Computed values

* MgCrO4 in C2/m: r2SCAN mean longitudinal polar phonon 67 meV
* Cs1 Na1 O3 Sn1 in Cmcm, No. 63, Na 1s core level, reference: sodium, in space group 229: r2SCAN binding energy from the valence band top 1070.44 eV, binding energy shift -1.36 eV, initial state part of the shift -3.69 eV, screening part of the shift 2.33 eV
* Bi4TeS5 in C2/m, holes: HSE06 + SOC Seebeck coefficient at 300 K (doping 1e+18 per cm³) 482 μV/K, Seebeck coefficient at 300 K (doping 1e+19 per cm³) 296 μV/K, Seebeck coefficient at 300 K (doping 1e+20 per cm³) 143 μV/K, Seebeck coefficient at 300 K (doping 1e+21 per cm³) 35 μV/K
* La2 O5 Se1 in Pc, No. 7: r2SCAN electron Frohlich coupling 7.56, mean longitudinal polar phonon 46 meV
* calcium titanate-type magnesium aluminium oxide, at 600 kelvin: r2SCAN cubic forces at classical thermal displacements percent of harmonic 15, four phonon percent of heat carrying phonons scattering 13, tunnelling percent of conductivity 17
* Cu1 Na1 S3 Ti1 in Pnma, No. 62, electrons: HSE06 + SOC highest power factor over relaxation time (300 K) 12 ×10¹⁰ W/(m K² s), highest power factor over relaxation time (600 K) 20 ×10¹⁰ W/(m K² s), highest power factor over relaxation time (900 K) 27 ×10¹⁰ W/(m K² s)
* B2 cobalt monosilicide: r2SCAN highest mode slope 3.3 cm-1/GPa, highest mode Gruneisen parameter 2.51, least Gruneisen parameter of modes from 50 cm-1 2.51, bulk modulus 222 GPa; vs measured: CoSi (P213): bulk modulus 207 GPa
* Li4 Sb4 Sr3 in Immm, No. 71, electrons: r²SCAN + SOC (remark: The undoped crystal's own electrons and holes change the coefficient by 10 μV/K or more up to 10²⁰ per cm³ at 300 K, up to 10²⁰ at 600 K and up to 10²⁰ at 900 K, and the second set's often at heavier doping and lower temperature too. Those values hang on the overlap, and on giving electrons and holes the same relaxation time. r2SCAN can close a real gap. HSE06 gives these bands no gap) Seebeck coefficient at 600 K (doping 1e+18 per cm³) -6 μV/K, Seebeck coefficient at 600 K (doping 1e+19 per cm³) -7 μV/K, Seebeck coefficient at 600 K (doping 1e+20 per cm³) -13 μV/K, Seebeck coefficient at 600 K (doping 1e+21 per cm³) -28 μV/K
* RbCoCl3 (rubidium cobalt trichloride) in P63/mmc, No. 194: r²SCAN+U+rVV10 and HSE06 highest polar longitudinal frequency 286 cm-1
* Al1 In1 S2 in C2/c, No. 15, electrons: HSE06 + SOC Seebeck coefficient at 900 K (doping 1e+18 per cm³) -444 μV/K, Seebeck coefficient at 900 K (doping 1e+19 per cm³) -289 μV/K, Seebeck coefficient at 900 K (doping 1e+20 per cm³) -126 μV/K
* Ba1 F2 O5 Te1 W1 in P21/c, No. 14, at 300 kelvin: r2SCAN median free path (heat carriers) 6.8 nm, median speed (heat carriers) 1.7 km/s, median lifetime (heat carriers) 4.1 ps
* CsCN7 (cesium azidotetrazolate) in P212121, No. 19: r2SCAN highest polar longitudinal frequency 2254 cm-1